## orthorhombic BiNbO4 (bismuth niobate) (Cmmm), P = 12 GPa
MACE-MPA-0+D3(BJ) (machine-learned potential) results
V/N: 13.5 A^3/atom
measured: BiNbO4 (P-1) at ambient pressure: volume = 13.55 Å³/atom (diffraction)

## trigonal PbBeS2 (P3m1)
r²SCAN+rVV10 results
V/N: 22.4 A^3/atom

## h-boron nitride (P6_3/mmc), -1.5% isotropic strain within the (0001) plane
LDA results
V/N: 8.5 A^3/atom
measured: unstrained BN (P63/mmc): volume = 9.04 Å³/atom (diffraction)

## hexagonal Nd2Fe12P7 (P-6)
PBE results
V/N: 12.4 A^3/atom
measured: volume = 13.16 Å³/atom (diffraction)

## orthorhombic NbW2Si6 (Fmmm), -1% [001] uniaxial strain
CHGNet 0.3.0 (machine-learned potential) results
V/N: 14.0 A^3/atom

## TaMoS2Se2 (P-6m2)
PBE+D3(BJ) results
V/N: 19.2 A^3/atom

## rhombohedral Ni4AgCuSn2 (R-3m)
PET-OMat-S (machine-learned potential) results
V/N: 14.0 A^3/atom

## orthorhombic Ag3Al5 (Amm2), +1.5% [001] uniaxial strain
EAM (force field) results
V/N: 16.7 A^3/atom

## VNiGeSi (Pm)
SevenNet-0 (machine-learned potential) results
V/N: 13.9 A^3/atom

## hexagonal AgCuMn2O4 (P6_3/mmc)
PBE+U results
V/N: 12.7 A^3/atom

## CaCu2ZrS4 (Pc)
SevenNet-0 (machine-learned potential) results
V/N: 19.1 A^3/atom

## hexagonal Ba3C (P6_3/mcm)
RPBE results
V/N: 45.5 A^3/atom